Calculated properties

compound; space group; case; lab value; theory; remark; result
CeNiMg₃Al; Cmcm; -; -; MACE-MPA-0 (machine-learned potential); -; "shear modulus (Hill average) 21.84 GPa; Young's modulus (Hill average) 56.49 GPa; Poisson's ratio (Hill average) 0.293; longitudinal speed of sound in a polycrystal 4.382 km/s; transverse speed of sound in a polycrystal 2.370 km/s; elastic Debye temperature 284.2 K"
ZnIn₂Se₄ (zinc indium selenide); P-42m; -; -; PET-OMat-S (machine-learned potential); -; "shear modulus (Hill average) 18.17 GPa; Young's modulus (Hill average) 46.28 GPa; elastic constant C11 48.75 GPa; elastic constant C12 26.43 GPa; elastic constant C13 27.31 GPa; elastic constant C33 47.07 GPa"
BaAgCuSe₂; Cmme; -; -; HSE06; doubtful: the cell is unstable against strain in DFT; "shear modulus (Hill average) 16.41 GPa; Young's modulus (Hill average) 43.98 GPa; Poisson's ratio (Hill average) 0.340; longitudinal speed of sound in a polycrystal 3.283 km/s; transverse speed of sound in a polycrystal 1.616 km/s; elastic Debye temperature 185.6 K"
MgZrPd₂; I4mm; -; -; EAM (force field); -; "shear modulus (Hill average) 27.03 GPa; Young's modulus (Hill average) 74.96 GPa; highest zone-centre vibration of the computed cell 308.1 cm⁻¹; Poisson's ratio (Hill average) 0.387; longitudinal speed of sound in a polycrystal 4.453 km/s; transverse speed of sound in a polycrystal 1.915 km/s"
CdAl2Te4; P-42m; on the lattice of ZnAl2Te4; -; PBEsol; -; "shear modulus (Hill average) 18.08 GPa; Young's modulus (Hill average) 47.79 GPa; elastic constant C11 62.69 GPa; elastic constant C12 44.46 GPa; elastic constant C13 34.14 GPa"
orthorhombic tungsten phosphide; -; -; Debye temperature 472 K (single crystal, calorimetric, low-temperature specific heat); CHGNet 0.3.0 (machine-learned potential); -; "shear modulus (Hill average) 26.50 GPa; Young's modulus (Hill average) 75.29 GPa; Poisson's ratio (Hill average) 0.421; longitudinal speed of sound in a polycrystal 3.995 km/s; transverse speed of sound in a polycrystal 1.477 km/s; elastic Debye temperature 203.8 K"
Nb₄CoNi₃Ge₄; I-42m; -; -; PET-OMat-S (machine-learned potential); -; "shear modulus (Hill average) 85.69 GPa; Young's modulus (Hill average) 222.6 GPa; elastic constant C11 349.9 GPa; elastic constant C12 55.68 GPa; elastic constant C13 139.3 GPa; elastic constant C33 293.3 GPa"
BaCo₃O₄; Cmmm; -; -; PET-OMat-S (machine-learned potential); -; "shear modulus (Hill average) 37.91 GPa; Young's modulus (Hill average) 94.31 GPa; Poisson's ratio (Hill average) 0.244; longitudinal speed of sound in a polycrystal 4.727 km/s; transverse speed of sound in a polycrystal 2.751 km/s; elastic Debye temperature 363.1 K"